{"compound": "ZrTe2Se", "space_group": "P21/m, #11", "method": "r²SCAN+D4", "shear modulus G [GPa]": 16, "modulus of elasticity [GPa]": 41}
{"compound": "CuBO2", "space_group": "I-4m2, #119", "method": "DFT-r2SCAN", "crystal density [g/cm³]": 5.21, "energy relative to competing phases [meV/atom]": 178, "E_coh per atom [eV per atom]": 5.59}
{"compound": "B2 PdZn", "space_group": "Pm-3m, #221", "method": "DFT-r2SCAN", "mean atomic volume [Å³/atom]": 13.9, "observed": "PdZn (P4/mmm): volume 14.06 Å³/atom (diffraction)"}
{"compound": "VOF", "space_group": "P21/m, #11", "method": "r²SCAN+U+rVV10", "mean atomic volume [Å³/atom]": 10.0}
{"compound": "Sn3TaSe2", "space_group": "P63/mmc, #194", "method": "DFT-r2SCAN", "spectral width of the hyperbolic region [eV]": 0.19, "CIELAB chroma C*ab": 10, "lightness L*": 88, "color coordinate a*": -1, "b* (yellowness/blueness)": 10, "lowest plasma energy ħω_p over all polarisations [eV]": 3.07}
{"compound": "(102)-oriented Ag2ZnSiTe4 surface", "space_group": "I-42m, #121", "method": "DFT-r2SCAN", "valence band maximum below the vacuum level [eV]": 5.29}
{"compound": "RbBaSnNbO6", "space_group": "P4/nmm", "method": "DFT-r2SCAN", "ΔEf [eV per atom]": -2.60}
{"compound": "WFe2B2", "space_group": "P42/mnm, #136", "method": "Meep, on r²SCAN", "dense L/S contrast of the mask [%]": 95.2, "mask's best-focus shift between two pitches [nm]": 6.2}